Simulation summary

| compound | symmetry | case | measured | method | mean atomic volume [Å³/atom] |
|---|---|---|---|---|---|
| monoclinic ZrNbRu2Si2 | Pm | under 4 GPa | - | GGA-PBEsol | 15 |
| hexagonal MnCoSn | P63/mmc | - | - | GGA-PBEsol | 14 |
| monoclinic CdHfSi2O7 | C2 | - | - | GGA-PBEsol | 12 |
| trigonal TiWAl2 | P3m1 | - | - | PET-MAD-S 1.6 (machine-learned potential) | 16 |
| ZnN2H4S | P21 | - | - | GGA-PBEsol | 10 |
| tetragonal BeAu2 | I4/mmm | - | - | PET-OMAD-S (machine-learned potential) | 14 |
| trigonal CsTlTiF6 | P3m1 | -1% [11-20] uniaxial strain | - | PET-OMat-S (machine-learned potential) | 20 |
| Rb2NiSn2O6 | C2221 | - | - | PBE+U | 20 |
| rhombohedral Sc2In2YN5 | R3m | - | - | PET-OMat-S (machine-learned potential) | 13 |
| rhombohedral ordered Mg0.5Cd0.5Se | R3m | - | - | GGA-PBE | 28 |
| trigonal Cu2MnV3O8 | P31c | - | - | PBE+U | 11 |
| cubic Pb2TiSnO6 | Fm-3m | -2% [110] uniaxial strain | - | MACE-MPA-0 (machine-learned potential) | 13 |
| baddeleyite-type titanium dioxide | P21/c | - | volume 8.68 Å³/atom (diffraction) | GGA-PBEsol | 10 |
| willemite-II silicon nitride | I-43d | under 4 GPa | Si3N4 (P63/m) at ambient pressure: volume 10.39 Å³/atom (200 K, diffraction) | GGA-PBEsol | 9 |
| cubic aluminum nitride | F-43m | - | AlN (P63mc): volume 10.43 Å³/atom (diffraction) | GGA-PBE | 11 |
| monoclinic TiV2NbO8 | C2/m | - | - | GGA-PBE | 11 |